DFT results

With PET-OMat-S (machine-learned potential), we obtain for CoNi7 (space group No. 187) a volume of 10.8 Å³/atom.
Calculations on WTe3Se8 (space group R-3m) with r2SCAN+rVV10 yield a volume of 27.3 Å³/atom.
With GGA-PBEsol, we obtain for FePd3Ag (space group Cmcm) a volume of 14.5 Å³/atom.
Calculations on In5NP2As2 (space group No. 160) with GFN1-xTB (tight binding) yield a volume of 25.0 Å³/atom.
With r²SCAN, we obtain for In2Al4N5Sb (space group No. 156) a volume of 14.8 Å³/atom.
Calculations on Ag2HgSiSeTe3 (space group P1) with MACE-MPA-0 (machine-learned potential) yield a volume of 31.8 Å³/atom.
Measurements on CsSnI3 (Pnma) find a volume of 43.59 Å³/atom (300 K, diffraction). Calculations on cesium tin iodide (space group No. 63) with r²SCAN yield a volume of 45.6 Å³/atom.
With GGA-PBEsol, we obtain for In4SiS3 (space group No. 13) a volume of 21.5 Å³/atom.
With PET-MAD-S 1.6 (machine-learned potential), we obtain for In6P3NSb2 (space group P3m1) a volume of 26.6 Å³/atom.
Calculations on BeAg2SnSe4 (space group No. 82) with r²SCAN yield a volume of 24.5 Å³/atom.
Calculations on LaOs2In2B (space group No. 123) with r²SCAN yield a volume of 18.8 Å³/atom.
When C4H4N6S2 (C2/c) at ambient pressure is measured, the volume is 11.82 Å³/atom (293 K, diffraction). With rVV10, we obtain for C4H4N6S2 (space group No. 15) (at 8 GPa) a volume of 9.1 Å³/atom.